Computed values

When LaLi3Al2 (P6/mmm) (+0.5% uniaxial strain along [11-20]) is calculated with r²SCAN, the atomic volume is 20.9 Å^3/atom. When orthorhombic Cs2MgCdAg2S4 (#21) is calculated with GGA-PBEsol, the atomic volume is 26.9 Å^3/atom. We ran r²SCAN+D3(BJ) on triclinic C10H12Sb2O4 (#2) and found that its atomic volume is 11.7 Å^3/atom. We ran r²SCAN on rhombohedral Ir4ZnGa3 (#166) and found that its atomic volume is 13.7 Å^3/atom. When cubic Nb6GaPt (#200) is calculated with SevenNet-0 (machine-learned potential), the atomic volume is 17.6 Å^3/atom. When Na2AlH5 (P4/mmm) is calculated with HSE, the atomic volume is 12.2 Å^3/atom. When tetragonal NpSbSe (#129) is calculated with PET-OMat-S (machine-learned potential), the atomic volume is 25.3 Å^3/atom. When Pd3Cu2In2 (R-3m) (+0.5% biaxial strain in the (0001) plane) is calculated with HSEsol, the atomic volume is 15.6 Å^3/atom. We ran r²SCAN on trigonal SrLaZn2Si2 (#164) (+2.25% biaxial strain in the (0001) plane) and found that its atomic volume is 23.9 Å^3/atom. As measured, C10H4Br2N4S4 (P21/c) has a volume of 15.41 Å³/atom (296 K, diffraction). When monoclinic C10H4Br2N4S4 (#14) is calculated with r²SCAN+D3(BJ), the atomic volume is 14.8 Å^3/atom. We ran SOGGA on rhombohedral Al2PAs (#166) and found that its atomic volume is 22.2 Å^3/atom. When tetragonal MnAu2 (#139) is calculated with MS-B86bl, the atomic volume is 16.4 Å^3/atom.